Zn7S5SeTe [R3m] was studied in PBEsol, where its V/N equals 20.8 Å3/atom.
Mn2Cl2BrI [#8] (ferromagnetic alignment) was studied in rev-vdW-DF2, where its V/N equals 26.0 Å3/atom.
Within rSCAN, Cr [Pm-3n] is found to have a V/N of 11.3 Å3/atom. In experiments on Cr (Im-3m), the volume is 11.99 Å³/atom (diffraction).
AgCu2Bi4 [#166] was studied in PET-OMat-S (machine-learned potential), where its V/N equals 25.3 Å3/atom.
Within PBEsol, Y4AuAsSe2 [#10] (+0.8% axial strain in the [010] direction) is found to have a V/N of 23.8 Å3/atom.
antiperovskite Sr3SnO [Pm-3m] was studied in HSE06, where its V/N equals 27.3 Å3/atom.
CoPt [#166] (at 10 gigapascals) was studied in r2SCAN, where its V/N equals 12.9 Å3/atom. In the lab, CoPt (P4/mmm) at ambient pressure shows a volume of 13.34 Å³/atom (diffraction).
Within PET-OMAD-S (machine-learned potential), Ag2Au6BiSb [C2] is found to have a V/N of 18.7 Å3/atom.
Within PBEsol, Ca2ZrPbO6 [#14] is found to have a V/N of 13.1 Å3/atom.
Pt6In [R-3] was studied in PBEsol, where its V/N equals 15.8 Å3/atom.
CO2 [#64] (at 4 gigapascals) was studied in rVV10, where its V/N equals 11.4 Å3/atom. As measured, CO2 (Pa-3) at ambient pressure has a volume of 14.82 Å³/atom (150 K, diffraction).
YRuAu [#74] was studied in PBEsol, where its V/N equals 18.5 Å3/atom.